Calculated properties

L10 FeNi in P4/mmm, +1% (110) biaxial strain; MEAM (force field); cell volume per atom 11.6 Å³/atom; vs experiment: unstrained FeNi (P4/mmm): volume = 11.49 Å³/atom (diffraction)
NiPdPtFe in Pmmm; LDA (VWN); calculated band-gap energy 0.00 eV
Ti$_6$HfC$_2$N$_5$ in R3m, -2.4% (0001) biaxial strain; MACE-MPA-0 (machine-learned potential); cell volume per atom 9.8 Å³/atom
SnAuNi$_2$ in Fm$\bar{3}$m; DFT (PBEsol); cell volume per atom 14.3 Å³/atom